First-principles data

DFT (PBEsol) predicts that In₆As₅Sb (P3m1, #156) has an a-axis lattice constant of 4.345 Å and a unit-cell parameter c of 21.48 Å.
As measured, EuNi2As2 (I4/mmm) has a = 4.114, c = 10.091 Å (tetragonal ThCr2Si2-type, single crystal, 300 K, diffraction). DFT (PBE) predicts that EuNi2As2 (I4/mmm) has an a-axis lattice constant of 4.109 Å and a unit-cell parameter c of 10.14 Å.
DFT (PBE) gives W₂Nb (Fmmm, #69) an a-axis lattice constant of 3.209 Å, a cell length b of 4.551 Å, a unit-cell parameter c of 13.70 Å, a density of 15.29 g/cm³, a mean nearest-neighbour (NN) spacing of 2.750 Å and a smallest interatomic separation of 2.733 Å.
DFT (PBE) gives a Zn-on-Co substitution (ZnCo) in Al₂Co (P3̄m1, #164) (25% Zn-doped) an a-axis lattice constant of 2.770 Å, a unit-cell parameter c of 13.14 Å, an avg. dopant–NN distance (12 neighbors) of 2.729 Å and a volume change per atom of 2.989 %.
Experimentally, Fe3Al (Fm-3m) has a = 5.792 Å (BiF3 type (D03)). DFT (PBE) predicts that D03-ordered triiron aluminide has an a-axis lattice constant of 5.740 Å.
DFT (r2SCAN) predicts that NbCrN2 (P3m1) has an a-axis lattice constant of 3.154 Å, a unit-cell parameter c of 5.541 Å, a density of 6.014 g/cm³, a mean nearest-neighbour (NN) spacing of 1.938 Å and a mean nearest-neighbour (NN) distance of niobium for a coordination number of 4 of 2.082 Å.
DFT (PBE) gives a B-on-Si substitution (BSi) (6-fold site) in gamma-silicon nitride (sublattice concentration 1/12) an a-axis lattice constant of 7.793 Å, an avg. dopant–NN distance (6 neighbors) of 1.973 Å and a volume change per atom of 0.178 %.
When CuAl2O4 (Fd-3m) is measured, a = 8.074 Å (spinel) and the density is 4532 kg/m³ (293 K). DFT (PBEsol) gives copper aluminate (Fd3̄m, #227) an a-axis lattice constant of 8.112 Å, a density of 4.517 g/cm³, a mean nearest-neighbour (NN) spacing of 1.925 Å and a mean nearest-neighbour (NN) distance of copper for a coordination number of 4 of 1.956 Å.
DFT (r2SCAN) predicts that lanthanum yttrium oxide (P3m1, #156) has an a-axis lattice constant of 3.801 Å and a unit-cell parameter c of 5.990 Å.
DFT (PBEsol) predicts that PZT 50/50 (P4mm, #99) has an a-axis lattice constant of 3.989 Å and a unit-cell parameter c of 8.438 Å.
DFT (PBE) predicts that a N-on-C substitution (NC) (site 2 of 2) in ZrHf₂C₃ (Immm, #71) (sublattice concentration 1/15) has an a-axis lattice constant of 3.297 Å, a cell length b of 4.660 Å, a unit-cell parameter c of 9.889 Å, an avg. dopant–NN distance (6 neighbors) of 2.336 Å and a volume change per atom of -0.427 %.
DFT (PBE) predicts that K₂BrI (P4/mmm, #123) has an a-axis lattice constant of 4.188 Å and a unit-cell parameter c of 8.372 Å.
DFT (PBEsol) predicts that a (001)-cut slab of hafnia (roughly 10 angstroms thick) has an a-axis lattice constant of 5.156 Å, a cell length b of 5.271 Å, a mean nearest-neighbour (NN) spacing of 2.026 Å and a thickness excluding van der Waals radii of 9.227 Å.
DFT (PBEsol) predicts that dhcp Al (P63/mmc) has an a-axis lattice constant of 2.837 Å and a unit-cell parameter c of 9.325 Å.
DFT (PBE) predicts that Ge substituting for Sb in Na2AgSb (Cmcm) (25% Ge) has an a-axis lattice constant of 9.313 Å, a cell length b of 7.793 Å, a unit-cell parameter c of 5.761 Å, an avg. dopant–NN distance (2 neighbors) of 2.595 Å and a volume change per atom of -2.849 %.
DFT (PBEsol) gives a F-on-O substitution (FO) (4-fold site) in Sc₃PO₇ (R3m, #160) (14.3% F-doped) an a-axis lattice constant of 8.352 Å, a unit-cell parameter c of 7.453 Å, a d_avg (doped site to nearest atom) of 1.708 Å and a volume change per atom of 5.049 %.